DFT results

## β-Li2SO4 (P21/c)
DFT (r2SCAN) results
conduction-band effective mass at 9° from the a axis: 0.63 m_0
electron effective mass along b: 0.64 m_0
electron mass 9° off the ab-plane normal: 0.66 m_0

## LaAlWO6 (P312)
DFT (r2SCAN) results
electron mass m* in the basal (ab) plane: 1.2 m_0
electron effective mass along the c axis: 2.1 m_0

## La2Zr2O7 (C2/m)
DFT (r2SCAN) results
electron effective mass along b: 0.54 m_0
electron mass 10° off the ab-plane normal: 0.55 m_0
conduction-band effective mass at 10° from the a axis: 0.59 m_0

## MnInCr2O6 (P1)
r2SCAN+U results
conduction-band effective mass at 2° from [01−1]: 2.4 m_0
conduction-band effective mass at 6° from the a axis: 19 m_0
conduction-band effective mass at 8° from [1−1−1]: 31 m_0

## Sr2GaNbO6 (I4/m)
DFT (r2SCAN) results
electron mass m* in the basal (ab) plane: 2.5 m_0
electron effective mass along the c axis: 1.3 m_0

## Ba2LaMoO6 (C2/m)
r2SCAN+U results
electron effective mass along b: 0.84 m_0
electron effective mass along [100]: 0.90 m_0
electron effective mass perpendicular to the ab plane: 46 m_0

## C16H19FO (P21)
r2SCAN+rVV10 results
electron effective mass along [100]: 5.0 m_0
electron effective mass along b: 5.2 m_0

## PdInTaO6 (P42nm)
DFT (r2SCAN) results
electron mass m* in the basal (ab) plane: 0.59 m_0
electron effective mass along the c axis: 2.2 m_0

## LaYIn2Se4 (P2/m)
r2SCAN+rVV10 results
conduction-band effective mass at 2° from the a axis: 0.43 m_0
electron effective mass along b: 0.77 m_0
electron mass 2° off the ab-plane normal: 2.8 m_0

## TlZnRuF6 (Imma)
DFT (r2SCAN) results
electron effective mass along [100]: 34 m_0

## Na2NpMoO6 (P21/c)
DFT (r2SCAN) results
conduction-band effective mass at 10° from [10−1]: 0.96 m_0
electron effective mass along b: 1.0 m_0
electron mass 26° off the ab-plane normal: 1.2 m_0

## Sr2AcUO6 (P21/c)
r2SCAN+U results
m_e* at 16° from c: 2.1 m_0
electron effective mass along b: 2.7 m_0
electron effective mass at 16° from the normal to the bc plane: 3.0 m_0

## KAsO3 (P212121)
DFT (r2SCAN) results
electron effective mass along [100]: 0.53 m_0
electron effective mass along the c axis: 0.64 m_0
electron effective mass along b: 0.68 m_0

## K2MgZr2S6 (C2/m)
r2SCAN+rVV10 results
electron effective mass along b: 0.64 m_0
conduction-band effective mass at 8° from the a axis: 0.82 m_0
electron mass 8° off the ab-plane normal: 2.2 m_0

## Tb2SiI2 (P-3m1)
r2SCAN+rVV10 results
electron mass m* in the basal (ab) plane: 0.20 m_0
electron effective mass along the c axis: 1.3 m_0

## K3TlPa2Se6 (C2/m)
r2SCAN+rVV10 results
electron effective mass along b: 6.0 m_0
electron mass 14° off the ab-plane normal: 22 m_0

## ZnTe (Pmmn)
r2SCAN+rVV10 results
electron effective mass along [100]: 0.17 m_0
electron effective mass along the c axis: 0.47 m_0
electron effective mass along b: 0.84 m_0
experimental value: ZnTe (F-43m): electron mass = 0.12 m_e (average weighted mass), electron mass = 0.13 m_e

## BiBO3 (R-3c)
DFT (r2SCAN) results
electron mass m* in the basal (ab) plane: 0.79 m_0
electron effective mass along the c axis: 1.1 m_0

## TlSc(SeO4)2 (C2/m)
DFT (r2SCAN) results
electron effective mass along b: 0.68 m_0
conduction-band effective mass at 8° from the a axis: 1.0 m_0
electron mass 8° off the ab-plane normal: 3.5 m_0

## PbZrO3 (I4/mcm)
DFT (r2SCAN) results
electron mass m* in the basal (ab) plane: 0.29 m_0
electron effective mass along the c axis: 0.51 m_0

## Ba3Sr2Si2N6 (C2/c)
DFT (r2SCAN) results
conduction-band effective mass at 8° from [10−1]: 0.50 m_0
conduction-band effective mass at 8° from [101]: 0.55 m_0
electron effective mass along b: 0.67 m_0

## CoC4N2H4Cl2 (Cmmm)
r2SCAN+rVV10 results
electron effective mass along the c axis: 1.8 m_0
electron effective mass along [100]: 1.9 m_0
electron effective mass along b: 2.0 m_0

## Rb2CoPd2S4 (Fmmm)
r2SCAN+rVV10 results
electron effective mass along [100]: 0.65 m_0
electron effective mass along the c axis: 1.6 m_0
electron effective mass along b: 2.6 m_0

## Rb2AgTaS4 (Fddd)
r2SCAN+rVV10 results
electron effective mass along [100]: 1.7 m_0
electron effective mass along the c axis: 3.2 m_0
electron effective mass along b: 4.7 m_0